Simulation summary

With r2SCANh, we obtain for Rb3La3Ta5ReO21 (#1) a magnetic moment of 0.00 Bohr magnetons per atom.

Calculations on CsMoSb (#176) with r2SCAN+rVV10 yield a magnetic moment of 0.00 Bohr magnetons per atom.

With r²SCAN, we obtain for lithium tantalate (#2) a magnetic moment of 0.00 Bohr magnetons per atom.

With r²SCAN, we obtain for HfPt5Sb2 (I4/mmm) a magnetic moment of 0.00 Bohr magnetons per atom.

In the lab, ZnO (P63mc) shows a saturation moment per atom of 0.0045 μB (298 K, defect-induced, 480 nm sputtered oxygen-tuned film; thicker films diamagnetic, SQUID magnetometry). With HSE06, we obtain for sodalite-type zinc oxide a magnetic moment of 0.00 Bohr magnetons per atom.

Calculations on Hf3TaOs2N (Fd-3m) with r²SCAN yield a magnetic moment of 0.00 Bohr magnetons per atom.

With r²SCAN, we obtain for HgTiTeO6 (#33) a magnetic moment of 0.00 Bohr magnetons per atom.

Calculations on YRu2Sb (#225) with r2SCAN+rVV10 yield a magnetic moment of 0.00 Bohr magnetons per atom.

With r2SCAN+rVV10, we obtain for Au2TlSn2 (#139) a magnetic moment of 0.00 Bohr magnetons per atom.

Calculations on Ni4GaP (#26) with r²SCAN yield a magnetic moment of 0.00 Bohr magnetons per atom.

Experiment gives NaFeO2 (R-3m) a saturation moment per atom of 1.25 μB (in a saturating field, pulsed-field magnetization to 25 T). With r2SCAN+U+rVV10, we obtain for α-NaFeO2 (R-3m) a magnetic moment of 0.00 Bohr magnetons per atom.

Calculations on Zn37Mn2PtTe40 (#6) with r2SCAN+rVV10 yield a magnetic moment of 0.00 Bohr magnetons per atom.

With r²SCAN, we obtain for cadmium germanium arsenide (#26) a magnetic moment of 0.00 Bohr magnetons per atom.

Calculations on FeCoBe4 (#216) with r²SCAN yield a magnetic moment of 0.70 Bohr magnetons per atom.

With r2SCAN+U+rVV10, we obtain for Na3Co7O14 (#8) a magnetic moment of 0.00 Bohr magnetons per atom.

With r²SCAN, we obtain for NiCuSb2 (#58) a magnetic moment of 0.00 Bohr magnetons per atom.